{"formula": "Ti", "sg": "Fm-3m", "xc": "DFT (PBE)", "density of states within about 0.4 eV of the Fermi level [states/eV per atom]": 1.614, "Drude plasma energy (mean over directions) [eV]": 6.040, "resistivity times mean free path, ρλ (mean over directions) [10⁻¹⁶ Ω m²]": 5.273, "measured": "Ti (P63/mmc): plasma energy 2.52 eV (Drude fit by eye to infrared optical constants)"}
{"formula": "NiPtSi2", "sg": "Pmc2_1", "xc": "DFT (PBE)", "density of states within about 0.4 eV of the Fermi level [states/eV per atom]": 0.262}
{"formula": "WTaCN", "sg": "P3m1", "case": "1/1 SL", "xc": "DFT-LDA", "density of states within about 0.4 eV of the Fermi level [states/eV per atom]": 0.279, "highest zone-centre vibration of the computed cell [cm⁻¹]": 760.7}
{"formula": "PtPdCoFeB4", "sg": "Pm", "case": "1/1 SL", "xc": "PW91", "density of states within about 0.4 eV of the Fermi level [states/eV per atom]": 0.308}
{"formula": "Zr3CN", "sg": "R32", "xc": "LAK", "density of states within about 0.4 eV of the Fermi level [states/eV per atom]": 0.570}
{"formula": "bcc Mo", "xc": "DFT (PBE)", "density of states within about 0.4 eV of the Fermi level [states/eV per atom]": 0.656, "Drude plasma energy (mean over directions) [eV]": 8.839, "resistivity times mean free path, ρλ (mean over directions) [10⁻¹⁶ Ω m²]": 5.829, "measured": "plasma energy 7.46 eV (Drude fit by eye to infrared optical constants); Mo (Im-3m): product of resistivity and mean free path 7.7 10⁻¹⁶ Ω m² (film, 295 K, by Fuchs' model, Fuchs-Sondheimer fit of resistivity against thickness)"}
{"formula": "TaSeS", "sg": "R3m", "case": "4/4 SL", "xc": "rev-vdW-DF2", "density of states within about 0.4 eV of the Fermi level [states/eV per atom]": 0.531}
{"formula": "HfTiCN", "sg": "P3m1", "case": "3 + 3 superlattice", "xc": "RPBE", "density of states within about 0.4 eV of the Fermi level [states/eV per atom]": 0.284}
{"formula": "ZrSnSi4C2Ge4", "sg": "Pmm2", "case": "2 + 2 superlattice", "xc": "TPSS", "remark": "doubtful", "density of states within about 0.4 eV of the Fermi level [states/eV per atom]": 0.339}
{"formula": "Al2Fe4WV", "sg": "P4/mmm", "case": "1/1 SL", "xc": "DFT (PBEsol)", "remark": "doubtful", "density of states within about 0.4 eV of the Fermi level [states/eV per atom]": 0.589, "spin polarisation near the Fermi level [%]": 33.07}
{"formula": "Nb6InMg", "sg": "Pm-3", "case": "1/1 SL", "xc": "PBE+SOC", "remark": "doubtful: the average over energy may be far from the value at the Fermi level itself, and can even change the other way", "density of states within about 0.4 eV of the Fermi level [states/eV per atom]": 1.345}
{"formula": "YLaCF", "sg": "R3m", "case": "1/1 SL", "xc": "r2SCAN meta-GGA", "density of states within about 0.4 eV of the Fermi level [states/eV per atom]": 0.318}